Computed values

Crystal	Space group	System	Method	Remark	Result	measured
InZnPt	F-43m, cubic	-	GGA-PBEsol	-	resistivity ρ at 300 K 7.1 uOhm cm	-
TiNa3KS4	P-43m, cubic	-	GGA-PBEsol	-	bulk modulus B 16 GPa	-
cubic double perovskite BiLuBa2O6	-	-	HSE06 hybrid DFT	doubtful: it includes the strain energy of another functional's geometry	enthalpy of formation -2.46 eV per atom	-
ordered Ba1.5Sr1.5Zn	Immm, orthorhombic	-	GGA-PBEsol	-	enthalpy of formation -0.07 eV per atom	-
FeNiP	P4/nmm	-	SevenNet-l3i5 (machine-learned potential)	-	lowest optical phonon frequency at Γ (imaginary shown as negative) 100.5 1/cm	-
K2SeI4	I4/mmm, tetragonal	+2.25% shear, axes [001] and [110]	GGA-PBEsol	without LO-TO splitting	highest Γ-point phonon frequency 156 1/cm	-
ordered Mg0.5Hg0.5Se0.75Te0.25	P3m1, trigonal	ε_biax = +2% in the (0001) plane	GGA-PBEsol	-	volume 29.8 Å³ per atom	-
CdB2SiO6	R-3, rhombohedral	-	HSE06+BSE	-	real part of the complex refractive index at 589 nm with excitonic effects 1.877	-
Zn4BeSe5	I-4m2, tetragonal	-	PET-MAD-S 1.6 (machine-learned potential)	-	enthalpy of formation -0.87 eV per atom	-
Lu5C	R-3m, rhombohedral	-	r2SCAN meta-GGA	-	elastic stiffness constant C33 122.3 GPa; elastic stiffness constant C44 18.30 GPa; isotropic Poisson ratio (VRH) 0.265; longitudinal sound speed in the polycrystalline material 3.136 km s⁻¹; transverse elastic wave velocity in the polycrystal 1.772 km s⁻¹; θ_D^el 200.7 K	-
PtNi2Zn	I-4m2	-	DFT-LDA	-	net magnetization 0.20 μ_B/atom	-
TaNa3SeS3	Cm, monoclinic	-	HSE06 hybrid DFT	-	bulk modulus B 23 GPa	-
AuCsC2	P4/mmm, tetragonal	-	GGA-PBEsol	-	enthalpy of formation 0.26 eV per atom	-
V2HfSrO8	P-3m1, trigonal	-	r2SCAN+D3(BJ)	-	lowest optical phonon frequency at Γ (imaginary shown as negative) -50.18 1/cm; one-third of the trace of the high-frequency dielectric tensor 3.699; n_∞ (orientational average) 1.923; double refraction (n_e − n_o) -0.080	-
Hf2PSe2	R-3m	-	BEEF-vdW	-	DOS near E_F (about ±0.2 eV) 0.292 states/eV per atom; Voigt–Reuss–Hill shear modulus 19.68 GPa; E_VRH 48.66 GPa; elastic stiffness constant C11 137.0 GPa; elastic stiffness constant C12 32.08 GPa; elastic stiffness constant C13 5.99 GPa	-
Ba4AsCl5	Immm, orthorhombic	-	mTASK	-	electron effective mass m* 0.58 m0	-
W2Cr7V3	Immm, orthorhombic	-	DFT-LDA	-	DOS near E_F (about ±0.4 eV) 0.645 states/eV per atom	-
Sb4S5	P21, monoclinic	-	N12-SX	-	calculated band gap 2.11 eV	-
ordered Ba0.8Sr0.2O	I4/m, tetragonal	-	GGA-PBEsol	-	bulk modulus B 79 GPa	-
rhombohedral Sb	R-3m	-0.5% biaxial strain in the (11-20) plane	GGA-PBEsol	-	volume 29.7 Å³ per atom	unstrained Sb (R-3m): volume = 30.20 Å³/atom (diffraction)
AlGa2BP4	Amm2, orthorhombic	-1.5% uniaxial strain parallel to [010]	GGA-PBEsol	-	lowest optical phonon frequency at Γ (imaginary shown as negative) 79.69 1/cm	-
SnPdYLi	F-43m, cubic	-	PET-OMat-S (machine-learned potential)	-	longitudinal sound speed in the polycrystalline material 4.473 km s⁻¹; transverse elastic wave velocity in the polycrystal 2.502 km s⁻¹; θ_D^el 309.6 K	-
tantalum pentoxide	C2/m, monoclinic	-	MS-PBEl	doubtful: a label or description may not fit the structure that was computed	calculated min. direct gap 3.595 eV	Ta2O5 (Amm2): band gap = 4.0 eV (powder, diffuse reflectance)
zinc metatitanate	Cmc21, orthorhombic	+1.5% uniaxial strain parallel to [010]	HSE06 hybrid DFT	-	calculated band gap 3.94 eV	unstrained ZnTiO3 (R-3): band gap = 3.1 eV
Sn4PbTe5	R-3m, rhombohedral	-	vdW-DF2	doubtful	m_h* (harmonic average over directions) 0.103 m0	-
Ag8CuCo	Cmmm, orthorhombic	-	EAM (force field)	not the ground state	lowest optical phonon frequency at Γ (imaginary shown as negative) 70.58 1/cm	-
PtCa2H4	I4/mmm, tetragonal	-	r2SCAN meta-GGA	without LO-TO splitting	highest Γ-point phonon frequency 2088 1/cm	-
AuMoTi2	Fm-3m, cubic	-	sX-LDA	-	DOS near E_F (about ±0.2 eV) 0.803 states/eV per atom; average Fermi velocity 3.803 10⁵ m/s	-
Ba2InO3F	P4/nmm	-1% biaxial strain in the (001) plane	GW (G0W0@HSE06)	-	calculated band gap 4.20 eV	unstrained Ba2InO3F (P4/nmm): band gap = 4.28 eV (powder, diffuse reflectance)
Pd3Co	P4/mmm, tetragonal	ε_biax = -2% in the (001) plane	HSE06 hybrid DFT	-	net magnetization 0.83 μ_B/atom	unstrained Pd3Co (phase not stated): saturation moment per atom = 0.85 μB (extrapolated to 0 K and infinite field, magnetic induction)
Mg2ZnS3	Cc	-	r2SCAN+D3(BJ)	-	calculated band gap 3.56 eV	-
rock-salt scandium monosulfide	Fm-3m, cubic	-2.25% uniaxial strain parallel to [001]	SOGGA	-	volume 16.6 Å³ per atom	unstrained ScS (Fm-3m): volume = 17.23 Å³/atom (diffraction)